## orthorhombic Rb₂GeBr₄ (Pnma)
r²SCAN results
G: 6 GPa
Young's modulus of elasticity: 14 GPa

## orthorhombic Hf₄SiN₂ (Cmcm), (1 1 0) surface plane
r²SCAN results
surface energy: 2.10 J m-2

## orthorhombic YPtAu₂ (Pmmn), (0 2 1) surface plane
r²SCAN results
work function Φ: 4.17 eV

## orthorhombic BaV₂O₆ (Pbcn)
r²SCAN results
cell volume per atom: 14.9 Å³/atom

## triclinic Cs₅Na₁₃(BO₃)₆ (P1)
r²SCAN results
density ρ: 3.67 g/cc
cohesive energy: 4.63 eV/atom

## tetragonal BiCu₂BS₄ (I4̄), (1 0 1) surface plane
r²SCAN results
surface energy: 0.14 J m-2

## tetragonal Ti₂NbAu₂ (I4/mmm)
optB86b-vdW results
ΔH_f: -0.34 eV/atom

## tetragonal ZnGa₂GeN₄ (I4̄2m), (1 1 0) surface plane
r²SCAN results
surface energy: 1.99 J m-2

## monoclinic Mn₃(AsO₄)₂ (P2₁/c)
HSE06 results
cell volume per atom: 13.2 Å³/atom
experiment: volume 13.01 Å³/atom (293 K, diffraction)

## monoclinic BaV₂TeO₈ (P2₁/c)
r²SCAN results
bulk elastic modulus: 41 GPa

## GaAl3Te6 (P1)
r2SCAN+rVV10 results
density ρ: 4.79 g/cc
E_compound − E_competing phases: 7 meV/atom
cohesive energy: 3.41 eV/atom

## orthorhombic YNb₂O₆ (Pmc2₁)
r²SCAN results
cell volume per atom: 13.0 Å³/atom

## tetragonal LiLu₂I₃ (I4/mmm)
r²SCAN results
magnetization M: 0.00 μB/atom

## monoclinic NdTaO₄ (P2₁/c)
r²SCAN results
ΔH_f: -3.48 eV/atom

## L11 PtAg (R-3m)
r²SCAN results
density ρ: 15.70 g/cc
E_compound − E_competing phases: -26 meV/atom
cohesive energy: 4.36 eV/atom
total density of states (TDOS) at E_F: 0.39 per eV per atom

## Cs2CaF4 (I4/mmm)
r2SCAN+rVV10 results
magnetization M: 0.00 μB/atom

## monoclinic Cu₂Ga₄O₇ (C2/m)
r2SCAN+U+rVV10 results
cell volume per atom: 10.8 Å³/atom

## tetragonal NbMoC (P4/nmm), (0 0 1) surface plane
RPBE results
remark: on (001), next to C and Nb
activation barrier E_a for dissociating gaseous H₂ on the surface, calculated with the RPBE functional: 0.46 eV
RPBE energy barrier for H₂ dissociation from the molecularly adsorbed state: 0.54 eV
DFT-RPBE transition state energy for dissociative chemisorption of H₂: 0.46 eV
E_ads(dissociated H₂, adjacent fragments, RPBE): 0.30 eV

## hexagonal Sc₃N₂S (P6₃/mmc)
r²SCAN results
density ρ: 4.05 g/cc
E_compound − E_competing phases: 21 meV/atom
cohesive energy: 6.24 eV/atom
total density of states (TDOS) at E_F: 0.21 per eV per atom

## alpha′-P4Se3 (Pnma), (102) surface
r2SCAN+rVV10 results
ionization potential (IP): 5.83 eV

## Sc4TaC4I (P63/mmc)
r²SCAN results
cell volume per atom: 14.6 Å³/atom

## monoclinic Na₂MgSiTe₄ (Pc)
HSE06 results
calculated energy gap: 2.73 eV

## La4W5ReO24 (P1)
HSE06 results
cell volume per atom: 15.3 Å³/atom

## tetragonal Mg₃In₂P₄ (P4̄2c)
r²SCAN results
calculated energy gap: 0.58 eV